Simulation summary

orthorhombic AgFeSnSe₄ (space group Imma) | HSEsol | magnetic moment 0.14 μB/atom
HfTi4N (space group C2/c) | DFT (PBEsol) | formation energy -0.71 eV/atom
orthorhombic Ta₃SiC (space group Cmcm) | DFT (PBEsol) | bulk modulus 255 GPa
Ge2MnSe4 (space group C2/m), spins parallel | LDA (VWN) | magnetic moment 0.37 μB/atom
monoclinic SbO₂IF₈ (space group P2₁/c), at p = 4 GPa | PET-MAD-S 1.6+D3(BJ) (machine-learned potential) (remark: without LO-TO splitting) | highest zone-center phonon 850 cm-1
tetragonal Ru₃Co₃Ni (space group I4mm) | MACE-MPA-0 (machine-learned potential) | shear modulus (Hill average) 123.5 GPa | Young's modulus (Hill average) 314.6 GPa | Poisson's ratio (Hill average) 0.273 | longitudinal speed of sound in a polycrystal 6.178 km/s | transverse speed of sound in a polycrystal 3.452 km/s | elastic Debye temperature 495.3 K
trigonal TlPtAsO₆ (space group P312) | DFT (PBEsol) | volume 11.8 Å³/atom
trigonal KRuAlH₆ (space group P312) | MS2 (remark: doubtful: it includes the strain energy of another functional's geometry) | formation energy -0.30 eV/atom
orthorhombic In₂B₂As₃Sb (space group Fmm2), at p = 2 GPa | DFT (r2SCAN) | density of states within about 0.2 eV of the Fermi level 0.040 states/eV per atom
LaRhPtSi2 (space group P4/nmm) | DFT (r2SCAN) | bulk modulus 153 GPa
cubic PuPd₃C (space group Pm3̄m) | DFT (LDA) | formation energy 0.02 eV/atom
WTi2S2Se2Te2 (space group P3m1) | DFT (r2SCAN) | density of states within about 0.4 eV of the Fermi level 0.464 states/eV per atom
tetragonal La₄PTe₃ (space group I4/mmm) | DFT (PBEsol) | volume 31.2 Å³/atom
tetragonal Na₂TlNbO₄ (space group I4̄2m) | DD-r²SCANH | theoretical smallest direct gap 5.772 eV
SrAuIn (space group Pnma), +1.5% biaxial strain in the (001) plane | DFT (r2SCAN) | volume 26.6 Å³/atom
orthorhombic TaW₃Cu₂ (space group Cmmm), -3% uniaxial strain parallel to [010] | EAM (force field) (remark: doubtful: it relaxed to a cell whose proportions differ from the given one's by over 8%) | energy relative to the unstrained cell 11.26 meV/atom | uniaxial stress, positive in tension -7.766 GPa
87R-SiC (space group R3m), biaxially strained by -1.2% in the (112̄0) plane | Tersoff (force field) | volume 9.9 Å³/atom [experimental value: unstrained SiC (R3m): volume = 10.36 Å³/atom (diffraction)]
Mg3AsCl3 (space group Pm) | GAM | hole mass (harmonic mean over directions) 0.541 m_e
hexagonal Hf₄InC₂Sb (space group P6̄m2), at p = 2.5 GPa | r²SCAN-L | volume 17.2 Å³/atom
La4NiO8 (space group Cmmm) | GW (G₀W₀@r²SCAN) | theoretical band gap 2.43 eV
tetragonal HfZrTi₂Pd₄Cu₄Ga₄ (space group I4̄2m), at p = 2.5 GPa | DFT (r2SCAN) | volume 14.7 Å³/atom
tetragonal Ti₅Fe₄Rh (space group P4/mmm) | AM05 | magnetic moment 0.02 μB/atom
Rh2NiAl4 (space group R-3m) | PET-OMat-S (machine-learned potential) (remark: without LO-TO splitting) | highest zone-center phonon 345 cm-1
rhombohedral ErPtO₂ (space group R3̄m) | SevenNet-0 (machine-learned potential) | volume 16.0 Å³/atom
rhombohedral Ga₂Al₂BP₅ (space group R3m) | PET-OMAD-S (machine-learned potential) | formation energy -0.32 eV/atom
Rb2AuBi (space group Cmcm) | PET-OMat-S (machine-learned potential) | formation energy -0.42 eV/atom
cubic SrSiCl₆ (space group Fm3̄m) | hybrid DFT (HSE06) | volume 33.0 Å³/atom
monoclinic Sn₆H₁₈F₂N₂Pd (space group C2/m) | r²SCAN+rVV10 | density 3.403 g/cm³ | mean distance to the nearest neighbour 1.593 Å | lattice constant a 10.92 Å | lattice constant b 9.086 Å | lattice constant c 9.995 Å | β of the conventional cell 117.3 °
cubic Laves phase YNi₂ | DFT (PBEsol) | density 7.767 g/cm³ | mean distance to the nearest neighbour 2.642 Å | lattice constant a 7.066 Å | mean distance from the Ni site to its 6 nearest neighbours 2.498 Å [experimental value: a = 7.181 Å (diffraction)]
monoclinic MgBi₂O₄ (space group C2/m), at p = 4.5 GPa | DFT (PBEsol) | electron effective mass 0.75 m_e
Co6Sn5Al (space group Cmmm), spins alternating (001) planes | DFT (PBEsol) | volume 14.3 Å³/atom
BaSrTiS4 (space group P21/m) | PET-MAD-S 1.6 (machine-learned potential) | volume 27.3 Å³/atom